First-principles data

Formula; Symmetry; System; Method; Remark; Enthalpy of formation [eV atom⁻¹]; expt.
Ca6Ge2SO; #225; -; SevenNet-0 (machine-learned potential); -; -1.29; -
Pt2S2SeTe; Pm; -; PBE+rVV10L; doubtful: it includes the strain energy of another functional's geometry; -0.36; -
PtZrSi; #62; -; GGA-PBE; -; -1.17; -
Mg2Cu; Fddd; -; DFT-LDA; doubtful: it includes the strain energy of another functional's geometry; -0.07; formation enthalpy = -28.8 kJ/mol (298 K)
B2NP; #156; -; GGA-PBE; doubtful: it includes the strain energy of another functional's geometry; -0.22; -
3R-MoSSe; -; two-dimensional (2D) nanosheet, 1 ML; DFT-LDA; doubtful: it includes the strain energy of another functional's geometry; -0.86; -
TiS2; Pca21; -; PET-MAD-S 1.6 (machine-learned potential); -; -1.32; TiS2 (A (low-temperature solid), P-3m1): formation enthalpy = -407.1 kJ/mol, or -1.4064 eV/atom (298 K)
ScMgSe2I; #119; -; GGA-PBEsol; -; -1.23; -
Al3Sc2YN6; #10; -; DFT-LDA; doubtful: it includes the strain energy of another functional's geometry; -1.71; -
In2SeS; #164; -; PBEsol+D3; doubtful: it includes the strain energy of another functional's geometry; -0.58; -
CdAl2SO3; R-3m; -; GGA-PBEsol; -; -1.97; -
HfSSe; #156; -; r²SCAN; doubtful: it includes the strain energy of another functional's geometry; -1.68; -
double perovskite Sr2AlTaO6; Fm-3m; -; r²SCAN; doubtful: it includes the strain energy of another functional's geometry; -3.35; -
Al2GaP2As; #44; -; GGA-PBE; -; -0.52; -
InGaAlP3; Cm; -; DFT-LDA; doubtful: it includes the strain energy of another functional's geometry; -0.40; -
CsCl-type CsH; -; -; r²SCAN; doubtful: it includes the strain energy of another functional's geometry; -0.25; CsH (Fm-3m): formation enthalpy = -54.2 kJ/mol (at 298 K, from a table of recommended values)
ScCu3; I4/mmm; -; PET-OMat-S (machine-learned potential); -; -0.17; -
Sn2Zn6La2Ge; #38; -; vdW-DF2; -; -0.29; -
ZrHfSi2O8; #119; -; RPBE; -; -2.99; -
Al4GeO8; C2/m; -; MACE-MPA-0 (machine-learned potential); -; -2.86; -
SnCdRh2; #225; -; PET-OMat-S (machine-learned potential); -; -0.33; -
GeSi5N8; #6; -; PW91; doubtful: it includes the strain energy of another functional's geometry; -0.87; -
Ni3AlBe2; #164; -; GGA-PBE; -; -0.48; -
Ga3AlSc4O12; #146; -; rSCAN; doubtful: it includes the strain energy of another functional's geometry; -3.10; -
PdFeSi2; #4; -; r²SCAN; doubtful: it includes the strain energy of another functional's geometry; -0.24; -
NiTh; #62; -; r²SCAN; -; -0.39; -
Sn4Se5S3; Cm; -; PW91; doubtful: it includes the strain energy of another functional's geometry; -0.35; -
NbSn2; Fddd; -; GGA-PBE; doubtful: it includes the strain energy of another functional's geometry; -0.05; -
WTiCN; #156; -; r²SCAN; doubtful: it includes the strain energy of another functional's geometry; -0.81; -
chloromagnesite (MgCl2); -; -; PET-MAD-S 1.6+D3(BJ) (machine-learned potential); -; -2.23; formation enthalpy = -644 kJ/mol, or -2.22 eV/atom (298 K)
Sn2Ti2S5Se3; #6; -; r²SCAN+D3(BJ); -; -0.93; -
In3P2As; #156; -; r²SCAN; -; -0.37; -